Computed values

crystal & space group & system & theory & result & measured \\
\hline
Nb$_6$Si$_5$ & Ibam & (010) surface plane & r2SCAN & specific surface energy 2.1 J m-2 & - \\
Pd$_2$I$_3$Br & P$\bar{4}$ & temperature: 300 & r2SCAN & κ$_L$ along c at room temperature (r2SCAN-BTE) 1.13 W/m·K & - \\
Ti$_2$ZnN MAX phase & - & - & r2SCAN & net spin moment 0.0 μB/atom & - \\
Ba4ZrO6 & R-3c & - & r2SCAN & modulus of elasticity in shear 39 GPa; Young's modulus 101 GPa & - \\
ZrSi2-type HfSi$_2$ & - & (001) surface plane & r2SCAN & specific surface energy 1.5 J m-2 & - \\
Sr$_2$FeCrAsO$_3$ & P4/nmm & - & HSE06 & theoretical E$_g$ 1.2 eV & - \\
Sc$_3$HfSi$_4$O$_{13}$N & C2/m & - & r2SCAN & cell volume per atom 12 A^3/atom & - \\
ZnGaSbTe & R3m & - & r²SCAN+rVV10 & cell volume per atom 28 A^3/atom & - \\
GdMnCu$_4$ & Cmmm & (100) surface plane & r2SCAN & WF 4.0 eV & - \\
C14 MgCo$_2$ & P6$_3$/mmc & - & r2SCAN & modulus of elasticity in shear 56 GPa; Young's modulus 146 GPa & - \\
ZrNi2B2C & I4/mmm & (110) surface, no spin & r2SCAN & WF 4.1 eV & - \\
ZnBe$_2$Te$_3$ & I$\bar{4}$m2 & - & r2SCAN & E$_{form}$ -0.5 eV/atom & - \\
K$_2$ZnSiS$_4$ & Fddd & (001) surface plane & r2SCAN & specific surface energy 0.1 J m-2 & - \\
half-Heusler ScNiSb & F$\bar{4}$3m & carriers: holes & a model fitted to full electron-phonon transport (PBEsol, on bands fitted to HSE06's, with spin-orbit coupling) & p-type PF_max (averaged over directions, model fitted to full electron-phonon matrix elements) 42 μW/(cm K²) & - \\
LiNbO$_3$ & Pna2$_1$ & - & HSE06 & theoretical direct gap E$_g$^dir 4.59 eV; theoretical band gap with SOC 4.59 eV; D$_{calc}$ 4.55 g cm⁻³; ΔE vs. competing phases 29 meV per atom & LiNbO3 (R3c): smallest direct gap 4.0 eV (single crystal, 298 K, direct transition), optical gap 3.85 eV (optical absorption), density 4.644 g/cm³ (single crystal, congruent composition) \\
In2Se & P-3m1 & - & r²SCAN+rVV10 & theoretical E$_g$ 0.0 eV & - \\